DFT results

Within r²SCAN+rVV10, Na2NiS2 (space group Cmc21) is found to have a formation energy from the elements of -0.96 eV atom⁻¹. Within r2SCAN meta-GGA, La3Ru2N6 (space group I4/mmm) is found to have a theoretical energy gap of 0.00 eV. Within r2SCAN meta-GGA, GaCaSi (space group P6_3/mmc) is found to have a theoretical energy gap of 0.00 eV. When GaCaSi (phase not stated) is measured, the band gap is 0 eV (a metal, no gap). ThCuRbTe3 (space group Cmcm) was studied in r²SCAN+rVV10, where its mass density equals 6.21 g/cm^3, its energy relative to competing phases equals -27 meV/atom and its cohesive energy of the solid equals 4.30 eV atom⁻¹. Fe2YGe3 (space group Cmmm) was studied in r2SCAN meta-GGA, where its formation energy from the elements equals -0.12 eV atom⁻¹. Cu2ReO3C3N3 (space group R3) was studied in r2SCAN meta-GGA, where its volume per atom equals 17.6 Å^3/atom. Within DFT (PBE), sodium tungstate (space group C2/c) is found to have a mass density of 5.06 g/cm^3, an energy relative to competing phases of 75 meV/atom and a cohesive energy of the solid of 5.39 eV atom⁻¹. double perovskite OsMgSr2O6 was studied in r2SCAN meta-GGA, where its mass density equals 6.60 g/cm^3, its energy relative to competing phases equals -50 meV/atom and its cohesive energy of the solid equals 5.52 eV atom⁻¹. GaZr5Sb3 (space group P6_3/mcm) was studied in r2SCAN meta-GGA, where its volume per atom equals 21.1 Å^3/atom. MnNa2O3 (space group C2/m) (double counting: following, kelvin: 600) was studied in PBEsol+DMFT at 600 K, paramagnetic, where its paramagnetic DFT+DMFT gap equals 2.2 eV, its maximum single-axis long-lived local moment of the paramagnetic phase from DMFT equals 3.0 Bohr magnetons and its highest DMFT-calculated instantaneous local moment along the quantization axis equals 3.19 Bohr magnetons. Within DFT (PBE), ThI2Cl2 (space group I4_122) is found to have a net magnetization of 0.00 μB/atom. Within r²SCAN+rVV10, BePO3F (space group C2/m) is found to have a volume per atom of 11.5 Å^3/atom. SrLi2SiS4 (space group I-42m) was studied in r2SCAN meta-GGA, where its mass density equals 2.61 g/cm^3. In the lab, it shows a density of 2.661 g/cm³ (tetragonal, X-ray density). Within r2SCAN meta-GGA, orthorhombic AgCsCl2 is found to have a bulk modulus of 22 GPa. Within DFT (PBE), KCuCl2 (space group I-42d) is found to have a mass density of 2.82 g/cm^3 and a cohesive energy of the solid of 2.99 eV atom⁻¹. UCe2O5 (space group R-3m) was studied in PBEsol+U, of the electrons alone, at long wavelengths, where its RI equals 2.277 and its birefringence Δn equals 0.001. Within DFT (PBE), TmAuIn (space group P-62m) (remark: 4f moments left out) is found to have a net magnetization of 0.00 μB/atom. BePO2F3 (space group I2_12_12_1) was studied in DD-r²SCANH, where its theoretical energy gap equals 12.77 eV. TaAcMgRaO6 (space group P4_2/mmc) was studied in r2SCAN meta-GGA, where its volume per atom equals 13.6 Å^3/atom. Within r²SCAN+rVV10, NiNa2F4 (space group Cmmm) is found to have a mass density of 3.27 g/cm^3, an energy relative to competing phases of 33 meV/atom and a cohesive energy of the solid of 4.21 eV atom⁻¹. SnNi3P6 (space group P2/m) was studied in r2SCAN meta-GGA, where its mass density equals 5.32 g/cm^3, its energy relative to competing phases equals 92 meV/atom, its cohesive energy of the solid equals 4.05 eV atom⁻¹ and its DOS(EF) equals 0.29 per eV per atom. MnGeF6 (space group R-3) was studied in r2SCAN meta-GGA, where its net magnetization equals 0.00 μB/atom. Rb2Pb2O3 (space group I213) was studied in HSE06 hybrid DFT, where its theoretical Eg^dir equals 2.51 eV. Mn3O6H2 (space group C2/m) was studied in r²SCAN+U+rVV10, where its net magnetization equals 0.00 μB/atom. Within r2SCAN meta-GGA, cubic CoCaO3 is found to have a formation energy from the elements of -1.91 eV atom⁻¹. FeLi2F4 (space group P2_1/c) was studied in r²SCAN+U, where its formation energy from the elements equals -2.86 eV atom⁻¹. Within r²SCAN with spin-orbit coupling in second variation, OsFeSr2O6 (space group P4/m) is found to have a μ_orb of the most magnetic atom (r2SCAN) of 0.015 Bohr magnetons. Pb4CaTe5 (space group R-3m) was studied in r²SCAN+rVV10, where its volume per atom equals 34.0 Å^3/atom. Within PBE0, post-perovskite magnesium metagermanate is found to have a volume per atom of 9.1 Å^3/atom. Measurements on MgGeO3 (C2/c) find a volume of 10.88 Å³/atom (293 K, diffraction). lanthanum oxybromide (space group P4/nmm) was studied in HSE06 hybrid DFT, where its theoretical energy gap equals 5.49 eV. In experiments on it, the optical gap is 5.35 eV (powder, diffuse reflectance edge). HfNiN2 (space group I4_1/amd) was studied in r2SCAN meta-GGA, where its theoretical Eg^dir equals 1.58 eV. Within DFT (PBE), Zr3Si2B4 (space group Immm) is found to have a formation energy from the elements of -0.72 eV atom⁻¹.